First-principles data

r2SCAN+rVV10 gives CoAl2Se4 (space group Fd-3m) a formation energy from the elements of -0.8 eV per atom.
r2SCAN+rVV10 gives Ag3Sn5Bi2 (space group P3m1) a V/N of 30 Å^3/atom.
PBEsol+DMFT at 600 K with U = 4.2 eV and a fixed double counting predicts that VPd5 (space group I41/amd, #141) (u: 4.2, double counting: fixed, bands: pbesol, kelvin: 600) has a proportion of states on the magnetic ions at the poorer edge of the DMFT band gap, defined as 0 if the gap is absent or set by a broad band of 0.00 %.
r2SCAN+U+rVV10 predicts that KMn3O6 (space group Cmcm, #63) has a formation energy from the elements of -2.0 eV per atom.
r2SCAN+rVV10 gives Ti2OsTe4 (space group Cm, #8) a V/N of 24 Å^3/atom.
r²SCAN predicts that ZrTi2Fe2Rh3Sn3 (space group P3m1) has a formation energy from the elements of -0.6 eV per atom.
r²SCAN gives SrTiInSi2 (space group P21/m, #11) a D_calc of 4.62 g/cc, a decomposition energy (negative if stable) of 96 meV/atom, a crystal binding energy relative to isolated atoms of 4.18 eV per atom and a total DOS at the Fermi energy of 0.34 per eV per atom.
r²SCAN gives NbSiO4 (space group I4/mcm) a D_calc of 5.45 g/cc, a decomposition energy (negative if stable) of 315 meV/atom, a crystal binding energy relative to isolated atoms of 6.34 eV per atom and a total DOS at the Fermi energy of 0.18 per eV per atom.
HSE predicts that Ag3VO4 (space group Cmcm, #63) has a V/N of 16 Å^3/atom. Experiment gives Ag3VO4 (C2/c) a volume of 14.58 Å³/atom (100 K, diffraction).
r²SCAN gives HfFe3 (space group R-3m, #166) a B0 of 164 GPa.
r²SCAN predicts that Pd2Cu2H (space group Cmce) has a V/N of 11 Å^3/atom.
GGA-PBEsol gives Li2NiSi2 (space group P-3m1, #164) a D_calc of 3.02 g/cc, a decomposition energy (negative if stable) of 63 meV/atom and a total DOS at the Fermi energy of 0.17 per eV per atom.
r²SCAN predicts that Nb5Fe3 (space group P4/mmm, #123) (remark: the magnetic order is undecided) has a maximum local magnetic moment of 2.11 μ_B, a Js of 0.33 T, a Fermi-level spin polarization magnitude of 47 % and an energy gain of the FM state over the most stable alternative spin configuration of 1 meV per magnetic atom.
r2SCAN+rVV10 gives Cu5SeS4 (space group R-3m, #166) a formation energy from the elements of -0.3 eV per atom.
r²SCAN predicts that AcFe4Al8 (space group I4/mmm, #139) has a B0 of 102 GPa.
r2SCAN+U gives LiCuO2 (space group C2/m) a D_calc of 4.59 g/cc and a decomposition energy (negative if stable) of 17 meV/atom.
HSE06+D3 gives BaCuO2 (space group C2, #5) a V/N of 18 Å^3/atom.
r2SCAN+rVV10 predicts that BiSnCl5 (space group P-1) has a net magnetic moment μ of 0.0 μB/atom.
r²SCAN gives the (10-1) surface of NaNi4O8 (space group C2/m) a γ_surf of 0.8 J/m².
r²SCAN predicts that AgAl3As2Se2 (space group P-4m2, #115) has a net magnetic moment μ of 0.0 μB/atom.
r2SCAN+rVV10 predicts that MnPt2AsF3 (space group P-1) has a calculated band gap Eg of 0.0 eV.
r2SCANh gives Li7P3S11 (space group P-1, #2) a net magnetic moment μ of 0.0 μB/atom.
r²SCAN predicts that BaCu3Ga5 (space group Imm2, #44) has a calculated band gap Eg of 0.0 eV.
r2SCAN0 gives Li3ScF6 (space group P-3c1, #165) a calculated min. direct gap of 10.70 eV, a D_calc of 2.94 g/cc and a decomposition energy (negative if stable) of 12 meV/atom.
OFR2 predicts that Fe4Co9Al3 (space group Pm-3m, #221) has a D_calc of 7.75 g/cc and a total DOS at the Fermi energy of 0.40 per eV per atom.
r2SCAN+rVV10 predicts that LiZnSb (space group F-43m) has a net magnetic moment μ of 0.0 μB/atom.
r²SCAN predicts that Co2Zr2TaN5 (space group P21/m, #11) has a V/N of 11 Å^3/atom.
r2SCAN+rVV10 gives MgSc2TaS6 (space group P-1) a formation energy from the elements of -1.8 eV per atom.
r²SCAN gives Mn2Co5Be (space group Amm2, #38) a B0 of 157 GPa.
r²SCAN gives Ga4O3 (space group P212121, #19) a calculated min. direct gap of 1.24 eV.
a test of r2SCAN's magnetic order (no splitting calculated) gives Ba2Sm2MnFe3O11 (space group P1) a HSE06-calculated average altermagnetic (AM) splitting of opposite-spin bands of 0.000 eV.
r²SCAN predicts that a (01-12)-oriented surface of berlinite (AlPO4) has a VBM depth below vacuum of 8.3 eV.